Simulation summary

Formula  Space group  Case  Method  Remark  Result  observed
Sn4SI6  C2/m  -  r²SCAN+rVV10  -  shear modulus 10 GPa; Young's modulus 26 GPa  -
rhombohedral HfNi6Si4  R-3m, no. 166  -  r2SCAN  -  volume 11.8 Å³ per atom  -
orthorhombic RuSn2Tm  Cmcm, no. 63  -  r2SCAN  -  formation energy -0.54 eV per atom  -
monoclinic CuLaSe2  P2_1/c, no. 14  -  r2SCAN  -  energy of the cheapest swap of two unlike atoms 3.67 eV  -
triclinic AlFe4Tc  P-1, no. 2  -  r2SCAN  -  formation energy -0.08 eV per atom  -
RbHfF5  Cmce  -  r2SCAN  -  volume 14.9 Å³ per atom  RbHfF5 (P21/c): volume 14.90 Å³/atom (diffraction)
rhombohedral Al2CuLi2  R-3m, no. 166  (01-15) facet  r2SCAN  -  work function 4.11 eV  -
tetragonal Ga4Sb2SnTe  I-42m, no. 121  interstitial gallium  r²SCAN+rVV10  -  volume that one added Ga atom takes up 32.9 Å³; change of the cell's net moment with one Ga atom added 0.00 μB  -
cubic Fe2GaTi  Fm-3m, no. 225  (111) facet  r2SCAN  -  surface energy 1.91 J/m²  -
tetragonal Co4Cr  I4/m, no. 87  -  r2SCAN  -  bulk modulus 160 GPa  -
rock-salt AsSc  Fm-3m, no. 225  (100) facet  r2SCAN  -  adsorption energy of whole H2 in r2SCAN -0.14 eV  -
orthorhombic Ge4Mn4Zr3  Immm, no. 71  (121) facet  r2SCAN  on (121), with the saddle 0.29 eV below the gas  barrier to splitting gaseous NH3 in r2SCAN 0.00 eV  -
orthorhombic Ag6InSb  Pmm2, no. 25  (100) facet  the study of adsorption in the RPA (on RPBE's orbitals and structures)  -  energy of CO on one atom less that at its best other site, in the RPA 0.11 eV  -
tetragonal MgSb2Sn  I-42d, no. 122  spin-unpolarized  r²SCAN+rVV10  -  calculated band gap 0.80 eV  -
monoclinic HfSe4Ti  P2/m, no. 10  -  r²SCAN+rVV10  -  volume 23.7 Å³ per atom  -
Y2TiO5  Cmc21  -  HSE06  -  calculated least direct gap 5.13 eV; calculated band gap with spin-orbit coupling 5.08 eV  -
B2O3-I  -  (01-11) facet  r2SCAN  -  ionization potential 8.48 eV  -
Cu18Sc17AlO36  P-3m1  (10-10) surface  r2SCAN  -  ionization potential 4.89 eV  -
orthorhombic AgAsPtS2  Cmc2_1, no. 36  -  r2SCAN  -  electronic permittivity by r2SCAN 15.90  -
monoclinic Ge24PtSc4V23  C2, no. 5  -  r2SCAN  -  largest atomic moment 0.74 μB; magnetisation 0.00 T; size of the spin polarisation at Fermi level 3 %  -
MgGeTeO6  P42nm  -  HSEsol  -  net magnetic moment 0.00 μB per atom  -
monoclinic CuPdRbSe5  P2_1/m, no. 11  -  r2SCAN  -  calculated least direct gap 1.18 eV  -
rhombohedral HfMgN2  R-3m, no. 166  -  r2SCAN  -  bulk modulus 197 GPa  -
pyrophanite (MnTiO3)  R-3  -  HSE06  -  volume 10.8 Å³ per atom  volume 10.89 Å³/atom (diffraction)